First-principles data

scheelite-type calcium molybdate(001) surface (I4_1/a), 8.7 Å film by DFT-PBEsol -> computed smallest valence-to-conduction band gap at the same k-point 3.298 eV [observed: bulk CaMoO4 (tetragonal scheelite, I41/a): band gap 3.79 eV (powder, UV-vis diffuse reflectance)]
magnesium acetylide(001) surface (I4/mmm), 14.1 Å film by HSE06@PBE -> computed smallest valence-to-conduction band gap at the same k-point 3.660 eV
Ga2AlNP2, thin film exposing the (010) face, about 7 Å thick (on the ordered crystal's own axes) by PBE+D3(BJ) -> computed smallest valence-to-conduction band gap at the same k-point 1.818 eV
gamma-gallium(II) selenide by HSE06@PBE -> computed smallest valence-to-conduction band gap at the same k-point 1.399 eV [observed: band gap 2.1 eV (Photoluminescence)]
B6N3AsP2 (P31m) by HSE06@PBE (remark: doubtful: the step to a band edge, which was taken from another method's bands, may not hold here) -> computed smallest valence-to-conduction band gap at the same k-point 0.497 eV
CdZnSe2(11-20) surface (P3m1), 6.2 Å film by HSE06@PBE -> computed smallest valence-to-conduction band gap at the same k-point 2.834 eV [observed: bulk CdZnSe2 (alloy, F-43m): band gap 2.1 eV (experimental value quoted from Adachi's 2009 compilation)]
SiGe (Pmna) by DFT (LDA) -> computed smallest valence-to-conduction band gap at the same k-point 0.499 eV
potassium lutetium sulfide (R-3m) by DFT-PBE -> computed smallest valence-to-conduction band gap at the same k-point 3.177 eV
GeSiO4 (P2/c) by HSE06@PBE -> computed smallest valence-to-conduction band gap at the same k-point 5.327 eV
In2O3 (P3121), (0001) surface, 9.8 Å film by HSE06+D3(BJ) -> computed smallest valence-to-conduction band gap at the same k-point 1.783 eV [observed: bulk In2O3 (Ia-3): band gap 2.7 eV]
BAlAsSb(11-20) surface (R3m), 3.8 Å film by DFT-PBEsol -> computed smallest valence-to-conduction band gap at the same k-point 1.330 eV
3R-molybdenum diselenide (R3m), 2D sheet, 4 layers by HSE06@PBE -> computed smallest valence-to-conduction band gap at the same k-point 1.942 eV [observed: bulk MoSe2 (P63/mmc): smallest direct gap 1.54 eV (spectroscopic ellipsometry)]
BiSbSTe2 (C2/m), sheet, 1 layer by PBE+D3 -> computed smallest valence-to-conduction band gap at the same k-point 1.124 eV
chalcopyrite ZnSiP2 (I-42d) by DFT-r2SCAN -> computed smallest valence-to-conduction band gap at the same k-point 1.566 eV [observed: smallest direct gap 3.03 eV (80 K, thermoreflection)]
MgZnSe2, thin film exposing the (11-20) face, about 8 Å thick ({110} on the underlying cubic axes) by HSE06+D3(BJ)-ATM -> computed smallest valence-to-conduction band gap at the same k-point 3.325 eV
HgMg3S3Se (P3m1), (11-20) surface, 4.1 Å film by DFT-PBE -> computed smallest valence-to-conduction band gap at the same k-point 2.599 eV
GaAl5P2As4 (Cm), (010) surface, 12.0 Å film by HSE06@PBE -> computed smallest valence-to-conduction band gap at the same k-point 2.224 eV
auric oxide(010) surface (Fdd2), 6.4 Å film by HSE06@PBE -> computed smallest valence-to-conduction band gap at the same k-point 1.203 eV
Bi3SbSeTe5 (Cm) by GLLB-SC -> computed smallest valence-to-conduction band gap at the same k-point 0.728 eV
1T-hafnium disulphide, 2D sheet, 5 layers by vdW-DF2 -> computed smallest valence-to-conduction band gap at the same k-point 1.850 eV
wurtzite GaAs (P63mc) by DFT-HSE06 -> computed smallest valence-to-conduction band gap at the same k-point 1.282 eV [observed: GaAs (F-43m): band gap 1.43 eV (bulk)]
PbSnTe2(110) surface (P4/mmm), 9.5 Å film by DFT-r2SCAN -> computed smallest valence-to-conduction band gap at the same k-point 0.462 eV
Al3PAs2(11-20) surface (P3m1), 9.9 Å film by DFT-PBEsol -> computed smallest valence-to-conduction band gap at the same k-point 0.967 eV
Pb4S3Se(10-10) surface (R-3m), 3.6 Å film by DFT-r2SCAN -> computed smallest valence-to-conduction band gap at the same k-point 0.951 eV